TbMnSb2 (P4/nmm) by HSE -> electronic DOS in a window of about ±0.2 eV centered on the Fermi energy 0.336 states/eV per atom, degree of spin polarisation around E_F 22.99 %, largest on-site spin moment 6.162 μ_B
CoPtNi₂Si₅ (#44), +4.5% (001) biaxial strain, out-of-plane dimension fixed by GGA-PBEsol -> electronic DOS in a window of about ±0.2 eV centered on the Fermi energy 0.451 states/eV per atom, E(ε) − E(0) 57.40 meV/atom, mean biaxial stress (tension positive) 13.83 GPa
La₄Zn₂Mg (#166), in the unit cell of La₄Zn₂Al by r2SCAN+SOC -> electronic DOS in a window of about ±0.2 eV centered on the Fermi energy 1.060 states/eV per atom
Ta2NbMo5 (I4/mmm) by r2SCAN+SOC -> electronic DOS in a window of about ±0.2 eV centered on the Fermi energy 0.507 states/eV per atom
Pt₄Ag₃Sn (#139), under biaxial strain of -2.4% in the (110) plane by GGA-PBEsol (remark: doubtful: the k-mesh, or the interpolation on it, may be too coarse) -> electronic DOS in a window of about ±0.2 eV centered on the Fermi energy 0.343 states/eV per atom
ScPd6Si2 (P-62m) by DFT-LDA -> electronic DOS in a window of about ±0.2 eV centered on the Fermi energy 0.253 states/eV per atom
Mn7Ru (Im-3m) by DFT-LDA -> electronic DOS in a window of about ±0.2 eV centered on the Fermi energy 2.068 states/eV per atom, degree of spin polarisation around E_F 28.47 %, largest on-site spin moment 0.652 μ_B
Y₂Ir₆B (#225), +2% (001) biaxial strain, out-of-plane dimension fixed by HSE -> electronic DOS in a window of about ±0.2 eV centered on the Fermi energy 0.351 states/eV per atom, E(ε) − E(0) 20.35 meV/atom, mean biaxial stress (tension positive) 10.21 GPa
VFe3 (I4/mmm) by r²SCAN (remark: doubtful) -> electronic DOS in a window of about ±0.2 eV centered on the Fermi energy 0.447 states/eV per atom, Fermi velocity averaged over the Fermi surface 4.408 10⁵ m/s, degree of spin polarisation around E_F -40.44 %, largest on-site spin moment 2.661 μ_B
UPdSn (#194) by TASK -> electronic DOS in a window of about ±0.2 eV centered on the Fermi energy 0.994 states/eV per atom, degree of spin polarisation around E_F 69.73 %, largest on-site spin moment 3.016 μ_B [experimental value: UPdSn (antiferromagnetic phase, P63mc): ordered moment 2 μB (for U)]
Ru2RhAl3 (P4/mmm) by HSE -> electronic DOS in a window of about ±0.2 eV centered on the Fermi energy 0.308 states/eV per atom
Sn₃S (#25), under biaxial strain of +2% in the (001) plane by GGA-PBEsol (remark: doubtful: the k-mesh, or the interpolation on it, may be too coarse) -> electronic DOS in a window of about ±0.2 eV centered on the Fermi energy 0.417 states/eV per atom, Fermi velocity averaged over the Fermi surface 6.998 10⁵ m/s
VHfCN (#160), +1.5% [11̄00] uniaxial strain, lateral dimensions fixed by GGA-PBEsol -> electronic DOS in a window of about ±0.2 eV centered on the Fermi energy 0.456 states/eV per atom, Fermi velocity averaged over the Fermi surface 3.982 10⁵ m/s, E(ε) − E(0) 3.645 meV/atom, axial stress under uniaxial loading (tensile positive) 7.631 GPa
RuTi₂NbN₄ (#160) by r²SCAN -> electronic DOS in a window of about ±0.2 eV centered on the Fermi energy 0.321 states/eV per atom
Ta3B4 (Immm), +2.4% biaxial strain in the (001) plane by r²SCAN -> electronic DOS in a window of about ±0.2 eV centered on the Fermi energy 0.266 states/eV per atom, E(ε) − E(0) 22.90 meV/atom, mean biaxial stress (tension positive) 14.26 GPa
MoPtCo₆ (#123) by DFT-LDA -> electronic DOS in a window of about ±0.2 eV centered on the Fermi energy 1.378 states/eV per atom, degree of spin polarisation around E_F -14.18 %, largest on-site spin moment 1.139 μ_B
TiNbBi (P4/nmm) by AM05 -> electronic DOS in a window of about ±0.2 eV centered on the Fermi energy 0.586 states/eV per atom
Ir4HgGa3 (P4/mmm) by HSE -> electronic DOS in a window of about ±0.2 eV centered on the Fermi energy 0.239 states/eV per atom
AgInSn5 (P4/mmm) by GGA-PBEsol -> electronic DOS in a window of about ±0.2 eV centered on the Fermi energy 0.519 states/eV per atom, elastic constant C11 51.91 GPa, elastic constant C12 58.27 GPa, elastic constant C13 48.41 GPa, elastic constant C33 49.88 GPa, elastic constant C44 9.77 GPa
CoNi₄ (#166) by GGA-PBEsol -> electronic DOS in a window of about ±0.2 eV centered on the Fermi energy 1.346 states/eV per atom, degree of spin polarisation around E_F -75.49 %, largest on-site spin moment 1.661 μ_B
Au₂InGa₂ (#194) by rev-vdW-DF2 -> electronic DOS in a window of about ±0.2 eV centered on the Fermi energy 0.345 states/eV per atom
MnP-type PdSi (#62) by HSE -> electronic DOS in a window of about ±0.2 eV centered on the Fermi energy 0.239 states/eV per atom, modulus of rigidity (Hill average) 60.08 GPa, Hill-averaged Young's modulus 160.9 GPa, Hill-averaged Poisson ratio 0.339, longitudinal wave velocity of the polycrystalline aggregate 5.684 km/s, transverse wave speed c_T in a polycrystalline solid 2.804 km/s
Ta₃TiC₂Ge₂ (#156) by optB86b-vdW -> electronic DOS in a window of about ±0.2 eV centered on the Fermi energy 0.449 states/eV per atom
hcp Al (P63/mmc), +1.8% shear strain between [0001] and [11-20] by BEEF-vdW -> electronic DOS in a window of about ±0.2 eV centered on the Fermi energy 0.423 states/eV per atom, Fermi velocity averaged over the Fermi surface 14.48 10⁵ m/s